DFT results

We ran r2SCAN on Nd2O3 (P-3m1) and found that its largest single-site spin moment (m_max) is 2.680 μB. Experimentally, it has an ordered moment of 1.87 μB (trigonal A-type, ceramic, for Nd, 0.28 K, neutron powder diffraction).
We ran LDA (VWN) on CrOCl (P2/c) and found that its largest single-site spin moment (m_max) is 2.498 μB.
When MgZnFe2F10 (C2) is calculated with LAK (remark: not the ground state), the largest single-site spin moment (m_max) is 4.315 μB.
When ZrVS4 (P-6m2) is calculated with PBE+D3(BJ), the largest single-site spin moment (m_max) is 0.800 μB.
We ran r2SCAN+rVV10 on GdGaAl2O6 (Cm) and found that its largest single-site spin moment (m_max) is 6.745 μB.
When Zr6Fe16Si7 (Fm-3m) is calculated with PBE, the largest single-site spin moment (m_max) is 0.810 μB.
When LiVF4 (I41md) (ε_biax = +3.6% in the (100) plane) is calculated with PBEsol, the largest single-site spin moment (m_max) is 1.510 μB, the strain energy per atom is 10.77 meV per atom and the mean in-plane stress (negative in compression) is 4.227 GPa.
We ran PBE on FeBi (Cmcm) (remark: not the ground state) and found that its largest single-site spin moment (m_max) is 2.354 μB.